Formula  Symmetry  Case  Theory  Result  lab value
SrSn$_3$Ti$_4$O$_{12}$  Amm2, #38  at 8 GPa  GW (G0W0@r2SCAN)  theoretical smallest direct gap 2.445 eV  -
Y$_3$Sc$_3$Ga$_2$N$_8$  R3m, #160  -  HSE06  theoretical smallest direct gap 1.958 eV  -
B1 cadmium sulfide  -  -  GW (G0W0@PBE)  theoretical smallest direct gap 2.624 eV  CdS (hexagonal, P63mc): band gap 2.42 eV
MgGeP2  I-42d  at 4.5 GPa  DD-RSH-CAM  theoretical smallest direct gap 1.940 eV  MgGeP2 (sphalerite, F-43m) at ambient pressure: band gap 2.0 eV
C$_4$Si  R3m, #160  -1.2% uniaxial strain along [0001]  GGA-PBEsol  theoretical smallest direct gap 3.044 eV  -
Zn$_3$PbHg$_2$S$_6$  P1, #1  -  r²SCAN  theoretical smallest direct gap 1.543 eV  -
TlAlPAs  Pmm2, #25  -  TASK  theoretical smallest direct gap 0.827 eV  -
KLiTeBr$_4$Cl$_2$  C2, #5  -  LDA  theoretical smallest direct gap 2.517 eV  -
Pb$_5$HgS$_4$Se$_2$  P$\bar{6}$m2, #187  -  M06-SX  theoretical smallest direct gap 1.935 eV  -
CsScTe2  Ama2  on the lattice of CsAlTe2  HSE06  theoretical smallest direct gap 2.223 eV  -
MgSnSe$_2$  C2/m, #12  -  r²SCAN  theoretical smallest direct gap 1.105 eV  -
rock-salt GaN  Fm-3m  +0.75% biaxial strain in the (110) plane  LDA  theoretical smallest direct gap 3.006 eV  unstrained GaN (P63mc): band gap 3.5 eV (bulk)
MgZn3STe3  Amm2  -  HSE06  theoretical smallest direct gap 1.406 eV; directional harmonic mean hole mass ⟨1/m$_h$*⟩⁻¹ 0.327 mₑ  -
Sc$_3$GaAl$_3$N$_7$  R3m, #160  -1% uniaxial strain along [1-100]  WC  theoretical smallest direct gap 1.760 eV  -
CaMg2As2O8  R-3  -  HSE06  theoretical smallest direct gap 5.509 eV  -
calcium fluoride  P6$_3$/mmc, #194  at 4 GPa  WC  theoretical smallest direct gap 6.103 eV  CaF2 (Fm-3m) at ambient pressure: smallest direct gap 12.1 eV (far-UV reflectance)
Sc$_2$Si$_4$O$_{11}$  P$\bar{1}$, #2  -  HSE06+D3(BJ)  theoretical smallest direct gap 5.997 eV  -
2H-CuAlO2  P63/mmc  +1% biaxial strain in the (10-10) plane  GGA-PBEsol  theoretical smallest direct gap 2.481 eV  -
beta-manganese dioxide  -  -  r2SCAN+SOC  theoretical smallest direct gap 0.276 eV  band gap 0.25 eV (pyrolusite)
Zr$_4$Pt$_4$SnGeSi$_2$  Pm, #6  -1.2% uniaxial strain along [001]  evGW@r2SCAN  theoretical smallest direct gap 1.537 eV  -
Bi$_2$Sb$_2$STe$_5$  R3m, #160  +1% uniaxial strain along [11-20]  LDA  theoretical smallest direct gap 0.445 eV  -
Cu$_3$AgTiTe$_4$  I222, #23  -2.4% biaxial strain in the (001) plane, other dimensions held  ωB97X  theoretical smallest direct gap 5.752 eV  -
TiZrPtS$_6$  P3m1, #156  at 1 GPa  TM  theoretical smallest direct gap 0.324 eV  -
AlSiO$_3$  P$\bar{3}$1m, #162  +0.5% biaxial strain in the (0001) plane  GW (G0W0@r2SCAN)  theoretical smallest direct gap 8.449 eV  -